Simulation summary

According to PBEsol, Pb$_4$GeS$_5$ (I4, No. 79) has a photon energy at which the absorption coefficient reaches 10 μm⁻¹ of 1.296 eV, a reflectivity at 589 nm of 49.61 %, a real refractive index (589 nm) of 5.122, an extinction coefficient k at 589 nm of 1.784, a real refractive index (193 nm) of 1.015 and an extinction coefficient k at 193 nm of 1.746.

According to PBEsol, USi$_3$ (Pm$\bar{3}$m, No. 221) (+0.5% equibiaxial strain in (001)) (remark: without LO-TO splitting) has a highest-frequency Γ mode without LO–TO splitting of 325 cm-1.

According to HSE06+D3, TiZrSe$_2$H$_2$Br$_2$ (R3m, No. 160) (-2.25% biaxial strain parallel to (0001), zero out-of-plane strain) has a computed band-gap energy of 2.01 eV.

At the r2SCAN level, Zn2SnAs3 (Cm) (Cm order) shows a mean atomic volume of 24.1 A^3/atom.

According to r²SCAN+rVV10, Ca$_2$Ba$_2$As$_2$O (I4/mmm, No. 139) has an electron effective mass m* of 0.23 m_0.

At the PBEsol level, layered perovskite TiSr$_2$O$_4$ (+1.5% uniaxial strain parallel to [110]) shows a strain energy per atom of 1.783 meV per atom and a tension-positive uniaxial stress of 2.988 GPa.

At the PET-MAD-S 1.6 (machine-learned potential) level, Cu$_2$MgSrAs$_2$ (P$\bar{3}$m1, No. 164) (remark: without LO-TO splitting) shows a highest-frequency Γ mode without LO–TO splitting of 228 cm-1.

At the rVV10 level, C14H24N2NiO15P4 (C2/c) (at 1 GPa) shows a unit cell dimension a of 18.73 Å, a b of 17.48 Å, a length of lattice vector c of 7.086 Å, a density ρ of 1.974 g/cm^3, an average nearest-neighbour interatomic distance of 1.181 Å and a minimum first-shell distance around O of 1.000 Å.

At the HSE06 level, CdSn$_2$Pb$_3$Te$_6$ (C2/m, No. 12) shows a unit cell dimension a of 19.69 Å, a b of 4.520 Å, a length of lattice vector c of 9.042 Å, a density ρ of 7.378 g/cm^3, an average nearest-neighbour interatomic distance of 3.141 Å and a lattice parameter β (conventional cell) of 103.7 degrees.

According to PBEsol, HfSi3C4 (Amm2) (Amm2 order) has a photon energy at which the absorption coefficient reaches 10 μm⁻¹ of 2.550 eV, a reflectivity at 589 nm of 32.92 %, a real refractive index (589 nm) of 3.681, an extinction coefficient k at 589 nm of 0.198, a real refractive index (193 nm) of 2.441 and an extinction coefficient k at 193 nm of 2.318.

According to vdW-DF3-opt2, PtRuTaMg (F$\bar{4}$3m, No. 216) has a density of states N(E) averaged over approximately E$_F$ ± 0.2 eV of 0.791 states/eV per atom and an average electron speed at the Fermi level of 3.240 10⁵ m/s.

When C14H12F4I2N2 (P21/c) is measured, a = 11.057, b = 5.703, c = 14.014 Å (123 K, X-ray diffraction, on the paper's own axes). At the HSE06+D3 level, C14H12F4I2N2 (P21/c) shows a unit cell dimension a of 11.23 Å, a b of 5.567 Å, a density ρ of 2.195 g/cm^3, an average nearest-neighbour interatomic distance of 1.267 Å and a lattice parameter β (conventional cell) of 106.6 degrees.

At the PBEsol level, Zn$_2$Au$_2$Ba$_3$P$_4$ (P$\bar{3}$m1, No. 164) shows a mean atomic volume of 23.7 A^3/atom.

When TiO2 (anatase, I41/amd) is measured, the electron mass is 1 m_e (approximate). According to PBEsol, pyrite-type TiO2 (Pa-3) has an electron effective mass m* of 0.76 m_0.

According to r²SCANh, PdRaCl$_6$ (R$\bar{3}$m, No. 166) has a computed minimum vertical band gap of 1.675 eV.

At the AM05 level, Sn$_3$SeTe$_2$ (I4/mmm, No. 139) (remark: doubtful: it includes the strain energy of another functional's geometry) shows a formation energy from the elements of -0.34 eV/atom.

At the r²SCAN+rVV10 level, PtSn$_2$Se$_6$ (C2/m, No. 12) (-2% equibiaxial strain in (001)) shows a mean atomic volume of 24.2 A^3/atom.

According to TASK, MoW3Se7Te (P3m1) has a computed band-gap energy of 0.90 eV.

At the r2SCAN level, ordered MgSb$_{0.5}$As$_{1.5}$ (Cmc2$_1$, No. 36) shows an electron effective mass m* of 0.39 m_0.

As measured, VBaAs2O8 (P21/c) at ambient pressure has a volume of 13.99 Å³/atom (diffraction). According to PET-OMat-S (machine-learned potential), VBaAs$_2$O$_8$ (C2/m, No. 12) (P = 10 GPa) has a mean atomic volume of 13.1 A^3/atom.

At the HSE06 level, Sr2Pd2TeSeO12 (C2) shows a computed minimum vertical band gap of 3.496 eV and a hole effective mass m$_h$* harmonically averaged over directions of 2.775 m_0.

In experiments on SnSe2 (P-3m1), the band gap is 1.0 eV (n-type). According to HSE06+D3, 1T-SnSe$_2$ (P$\bar{3}$m1, No. 164) (-0.75% equibiaxial strain in (10$\bar{1}$0)) has a computed band-gap energy of 1.34 eV.

At the OFR2 level, Zn$_2$Ir$_4$TiHf (I$\bar{4}$m2, No. 119) (remark: doubtful: it includes the strain energy of another functional's geometry) shows an energy per atom referenced to the P4/mmm-ordered phase with 100% unlike pairs of 81.72 meV per atom.

According to r2SCAN, AgCuAl (Imma) has a formation energy from the elements of -0.11 eV/atom.